According to r²SCAN+U+rVV10, Rb2CuVI6 (rubidium copper vanadium iodide) (No. 5) has a closest Cu–I contact distance of 2.60 angstrom, a closest V–I contact distance of 2.69 angstrom and a closest Rb–I contact distance of 3.68 angstrom.
At the r2SCAN level, U2Ti (P6/mmm) shows a Fermi-level density of states g(E_F) in the presence of SOC of 1.40 per eV per atom.
At the r²SCAN+rVV10 level, FrNpBr6 (francium neptunium bromide) (No. 166) shows a heat of formation of -1.53 eV/atom.
At the r²SCAN+rVV10 level, AgInTe2 (silver indium telluride) (No. 33) shows a volume of 33.5 Å³ per atom. In experiments on AgInTe2 (I-42d), the volume is 33.02 Å³/atom (diffraction).
At the r2SCAN level, O3-NaS2V (No. 166) shows a magnitude of the V quadrupole coupling constant of 6.88 MHz, a highest-frequency V NQR line of 1.44 MHz, a V_zz at the S nucleus of -2.03 ×10²¹ V/m², an asymmetry parameter of the electric field gradient at S of 0.40, a magnitude of the S quadrupole coupling constant of 3.40 MHz and a highest-frequency S NQR line of 1.74 MHz.
According to r²SCAN shifted to the HSE06 gap with spin–orbit coupling, AlIrF6 (aluminum iridium fluoride) (No. 148) has a direct-transition absorption onset at α = 1 × 10⁴ cm⁻¹ of 4.34 eV, a theoretical energy difference ΔE (absorption onset minus band gap) of 0.11 eV, a direct-transition absorption onset at α = 10 × 10⁴ cm⁻¹ of 8.57 eV, an optical absorption coefficient for vertical transitions at a wavelength of 589 nm of 0.00 per μm and a theoretical maximum power conversion efficiency of a 0.5 μm thick solar cell from direct absorption of 0.0 %.
According to r²SCAN+U, Ni2CoNpO8 (nickel cobalt neptunium oxide) (No. 65) has a magnitude of the Ni spin magnetic moment with spin-orbit coupling of 1.52 Bohr magnetons, a magnitude of the Co spin magnetic moment with spin-orbit coupling of 0.49 Bohr magnetons, a magnitude of the Np spin magnetic moment with spin-orbit coupling of 0.19 Bohr magnetons and a net spin moment with SOC of 4.40 μB per formula unit.
According to r²SCAN+rVV10, Ba2NBr (R-3m) has a shear modulus of 20.0 GPa, an elastic modulus of 52.1 GPa, a Poisson coefficient of 0.31, a mass density of 5.32 g/cm^3, a bulk modulus B of 44.4 GPa and a universal anisotropic index of 1.1.
According to r2SCAN, intermetallic CaLaRh4In2 (No. 187) has a CIE L* of 80, a redness (a*) of 0.00, a CIE 1976 b* coordinate of 3 and a C* (CIELAB color) of 3.
At the r2SCAN level, intermetallic Ti2Ni2Pt (No. 127) shows an occupation n_3d per Ti atom of 2.9, a Ti 3d-band center vs. E_F (occupied states) of -2.32 eV, an occupation n_3d per Ni atom of 8.8, a Ni 3d-band center vs. E_F (occupied states) of -2.47 eV, an occupation n_5d per Pt atom of 8.9 and a Pt 5d-band center vs. E_F (occupied states) of -3.77 eV.
According to r²SCAN+U, K2MgCoF6 (P4/mmm) has an in-plane (ab) hole effective mass of 13 m_e.
According to HSE06, Ag3MnO4 (silver manganese oxide) (No. 12) has a theoretical bandgap of 0.00 eV.